First-principles data

Formula	Symmetry	Case	observed	Method	Remark	Result
STi2	No. 164	-	-	optB88-vdW	doubtful	average band velocity magnitude at EF 2.160 10⁵ m/s
ReSeTe	No. 6	-	-	rVV10	-	enthalpy of formation 0.05 eV atom⁻¹
AsCHfTi	No. 186	on the lattice of TiNbCAs	-	r2SCAN meta-GGA	-	⟨dNN⟩ 2.297 Å; Hf-site bond length averaged over the 3 nearest neighbours 2.256 Å
HfO2	Pca21	-3% uniaxial strain along [010], other dimensions held	-	r2SCAN meta-GGA	-	energy relative to the unstrained structure 13.84 meV atom⁻¹; σ (uniaxial, tension positive) -12.99 GPa
CSi6Sn	No. 8	-	-	DFT (PBEsol)	-	bulk modulus B0 97 GPa
Hg3Mn3Se4Te2	No. 156	-	-	MACE-MPA-0 (machine-learned potential)	not the ground state	mean atomic volume 30.9 Å³ per atom
AsBBi3Ga3	No. 8	-	-	DFT-LDA	-	computed band-gap energy 0.00 eV
Y6Co4NiPd	I4/mmm	-	-	mBEEF	-	net magnetic moment μ 0.20 Bohr magnetons per atom
AuGa6La	No. 123	-	-	optB88-vdW	-	average DOS within approximately ±0.2 eV of the Fermi level 0.295 states/eV per atom
VAg	P4/nmm	on the lattice of TiAg	-	revTPSS	-	average DOS within approximately ±0.2 eV of the Fermi level 0.984 states/eV per atom; electron spin polarization in an energy window around EF 52.02 %; largest atomic spin magnetic moment 0.890 μB
BiLiO8W2	No. 82	-	-	r2SCAN meta-GGA	-	enthalpy of formation -2.14 eV atom⁻¹
MnRhSnTi	No. 216	-	-	r2SCAN meta-GGA	-	lattice parameter a 6.173 Å; crystal density 9.160 g cm⁻³; ⟨dNN⟩ 2.673 Å; mean Rh–neighbor distance (8 nearest neighbors) 2.673 Å
RuSi2Ti2	No. 12	-	-	r2SCAN meta-GGA	-	highest zone-center phonon frequency of the computed cell 507.7 cm⁻¹
Mg2Zn3O5	R3m	-	-	DFT (PBEsol)	-	minimum optical phonon frequency ω_min at the Γ point (imaginary modes negative) 61.40 cm⁻¹
In3Al2N2Sb3	R3m	-	-	DFT (PBEsol)	-	mean atomic volume 23.9 Å³ per atom
MoRu4Al3	P4/mmm	-	-	HSE06 hybrid DFT	-	computed band-gap energy 0.00 eV
BrIOSr2	No. 46	-1.5% biaxial strain in the (100) plane	-	r2SCAN meta-GGA	-	mean atomic volume 29.6 Å³ per atom
Al2Ga4N4PSb	No. 8	+1.5% biaxial strain in the (100) plane	-	r2SCAN meta-GGA	-	lattice parameter a 5.969 Å; b 10.53 Å; unit cell dimension c 6.077 Å; crystal density 5.007 g cm⁻³; ⟨dNN⟩ 2.039 Å; min. N–1NN distance 1.924 Å
Na3As-type trisodium antimonide	-	-	band gap = 1.1 eV (hexagonal, Na3As type, n-type)	HSE06 hybrid DFT	-	computed band-gap energy 1.00 eV
GaBP2	R3m	-	-	HSE06 hybrid DFT	-	computed band-gap energy 1.18 eV
CuIn4Ni	No. 123	on the lattice of NiAgIn4	-	DFT (PBEsol)	-	average DOS within approximately ±0.2 eV of the Fermi level 0.404 states/eV per atom
2H-tungsten(IV) sulfide	-	+4.5% shear strain between [0001] and [1-100]	WS2 (P63/mmc): highest zone-centre phonon = 438 cm⁻¹ (at 300 K, by infrared reflectance, on a pressed pellet)	GFN1-xTB (tight binding)	doubtful: it relaxed to a cell whose proportions differ from the given one's by over 8%; without LO-TO splitting	highest optical phonon frequency at Γ 450 cm⁻¹
Al5As2BiSe3	No. 25	-	-	r2SCAN meta-GGA	-	harmonic average of the effective mass of holes over crystal directions 0.258 m_e; Al5As3Se3–Al5Bi3Se3 mixing energy (Pmm2 endmembers as reference) 19.70 meV atom⁻¹
Ag2ZnSnS4 (AZTS)	No. 7	+0.75% biaxial strain in the (001) plane	-	N12	-	computed band-gap energy 0.99 eV